Within rev-vdW-DF2, Li2MoO3(TeO3) in P21/c is found to have a calculated VBM–CBM gap of 2.91 eV. LiBaB9O15 in R-3c was studied in MS2, where its E_form equals -2.58 eV/atom. Within DFT-HSE06, TiS3 in P21/m is found to have a unit cell dimension b of 3.394 Å, a lattice constant c of 9.463 Å and a lattice parameter β of 97.36 °. As measured, it has a = 4.968, b = 3.401, c = 8.81 Å (295 K, powder X-ray diffraction, on the paper's own axes). La3LuSe6 in Pnnm was studied in B3LYP, where its E_form equals -2.28 eV/atom. Within RPBE, NaLiHSiB3O8 in P21/c is found to have an E_form of -2.21 eV/atom. Within DFT-HSE06, L12 Zr3Al is found to have a μ_spin(Zr) of 0.00 Bohr magnetons. gurimite (Ba3V2O8) was studied in optB88-vdW, where its average volume per atom equals 15.9 Å³/atom. As measured, Ba3V2O8 (R-3m) has a volume of 15.79 Å³/atom (diffraction). Within optB88-vdW, CsBiGeS4 in P21/c is found to have a calculated Eg^dir of 1.86 eV. Na2Ti6O13 in C2/m was studied in r²SCANh, where its average volume per atom equals 12.1 Å³/atom. In the lab, Na2Ti6O13 (C2/m) shows a volume of 12.20 Å³/atom (diffraction). BaGa4Se7 in Pc was studied in vdW-DF3-opt2, where its calculated VBM–CBM gap equals 1.45 eV. Measurements on BaGa4Se7 (Pc) find a band gap of 2.64 eV. Within revTPSS, LaTe3 in Cmcm is found to have an E_form of -1.15 eV/atom. CsYHgSe3 in Cmcm was studied in r²SCAN+D4, where its average volume per atom equals 31.4 Å³/atom. In experiments on CsYHgSe3 (Cmcm), the volume is 30.65 Å³/atom (153 K, diffraction). α-Fe2O3 was studied in rev-vdW-DF2, where its isotropic modulus of rigidity equals 74.1 GPa, its isotropic modulus of elasticity E equals 195 GPa, its effective isotropic Poisson ratio equals 0.314, its C11 equals 288 GPa, its C12 equals 133 GPa and its C13 equals 115 GPa. As measured, it has a shear modulus of 91 GPa (hematite, 298 K), a Young's modulus of 228 GPa (298 K), a Poisson's ratio of 0.28 (hematite) and a C11 of 355.9 GPa (single crystal, 298 K, ultrasonic). akimotoite (MgSiO3) was studied in DFT-HSE06, where its E_form equals -2.83 eV/atom. As measured, MgSiO3 (R-3) has a formation enthalpy of -1490 kJ/mol (ilmenite, 298 K). Within SCAN, diamond cubic Si in Fd-3m is found to have an isotropic modulus of rigidity of 70.7 GPa, an isotropic modulus of elasticity E of 172 GPa, an effective isotropic Poisson ratio of 0.214, a C11 of 172 GPa, a C12 of 64.0 GPa and a C13 of 64.0 GPa. Experimentally, Si (Fd-3m) has a shear modulus of 63.7 GPa (diamond cubic, 300 K, square root of c44(c11-c12)/2 from single-crystal constants), a Young's modulus of 160 GPa (298 K), a Poisson's ratio of 0.22 (diamond, single crystal), a C11 of 166 GPa (diamond, ultrasonic wave propagation), a C12 of 63.9 GPa (diamond cubic, single crystal, 300 K, picosecond acoustics phonon imaging) and a C13 of 63.9 GPa (single crystal, literature standard; sample axes, axes 1 and 2 not cube axes). orthorhombic TiPd martensite was studied in revTPSS, where its a equals 4.547 Å, its unit cell dimension b equals 2.763 Å and its lattice constant c equals 4.838 Å. In experiments on it, a = 4.55 Å (powder, X-ray diffraction, on the paper's own axes). MgBr2 in P-3m1 was studied in DFT-HSE06, where its E_form equals -1.66 eV/atom. Experimentally, MgBr2 (P-3m1) has a formation enthalpy of -524.2 kJ/mol (powder, 298 K, solution calorimetry). Within RPBE, normal spinel MgAl2O4 (remark: the highest of several) is found to have an ωLO(q → 0) of 800 cm⁻¹. Within DFT-PBEsol, Sr2AlNbO6 in Fm-3m (remark: of the electrons alone, at long wavelengths) is found to have a refractive index of 2.15 and a birefringence magnitude of 0.000. Within MS2, åkermanite (Ca2MgSi2O7) is found to have a C33 of 160 GPa, a C44 of 27.1 GPa and a C66 of 62.1 GPa. As measured, it has a C33 of 151 GPa (295 K, piezoelectric resonance), a C44 of 30 GPa (295 K, piezoelectric resonance) and a C66 of 54 GPa (295 K, piezoelectric resonance). Within HSEsol, ZrB12 in Fm-3m is found to have a C33 of 465 GPa, a C44 of 275 GPa and a C66 of 275 GPa. Measurements on it find a C44 of 265 GPa (low-temperature measurement). tetragonal TlSe was studied in r²SCAN, corrected for spin-orbit coupling, where its E_form equals -0.34 eV/atom. In experiments on TlSe (I4/mcm), the formation enthalpy is -14.57 kcal/mol (298 K). Pb3(B3O7)(NO3) in Pnma was studied in DFT-r2SCAN, where its atomization energy per atom equals 5.25 eV/atom. K2SiO3 in P21/c was studied in SCAN, where its a equals 6.238 Å, its unit cell dimension b equals 12.709 Å, its lattice constant c equals 15.679 Å and its lattice parameter β equals 107.25 °. Within SCAN, Tl2Ba2CaCu2O8 in I4/mmm (remark: in its own antiferromagnetic order) is found to have a magnetic moment of 0.00 Bohr magnetons per atom. Within rVV10, B3 AlP is found to have a calculated VBM–CBM gap of 1.69 eV. In experiments on it, the band gap is 2.5 eV. Within r²SCANh, HoVO4 in I41/amd (remark: 4f levels left out) is found to have a calculated Eg^dir of 4.25 eV. Experiment gives it a band gap of 3.79 eV (optical absorption). Within MS2, TiAu2 in I4/mmm is found to have an E_form of -0.51 eV/atom. GaV4S8 in F-43m was studied in DFT-PBEsol, where its E_form equals -1.00 eV/atom. Be4Si2O7(OH)2 in Cmc21 was studied in r²SCAN+D3, Reuss's bound, as under hydrostatic pressure, where its bulk modulus equals 73 GPa. Experimentally, it has a bulk modulus of 72 GPa (bertrandite, high-pressure X-ray diffraction). Within vdW-DF2, Cs2AgBiBr6 double perovskite is found to have an isotropic modulus of rigidity of 7.74 GPa, an isotropic modulus of elasticity E of 20.7 GPa, an effective isotropic Poisson ratio of 0.335, a C11 of 35.1 GPa, a C12 of 13.7 GPa and a C13 of 13.7 GPa. Experimentally, it has a Young's modulus of 22.6 GPa, a C11 of 44.52 GPa (single crystal, inelastic X-ray scattering) and a C12 of 19.4 GPa (single crystal, 293 K, Brillouin light scattering). Within r²SCAN0, Ba3Er2P4S16 in Pbcn is found to have an average volume per atom of 25.1 Å³/atom. Measurements on Ba3Er2P4S16 (Pbcn) find a volume of 24.56 Å³/atom (293 K, diffraction).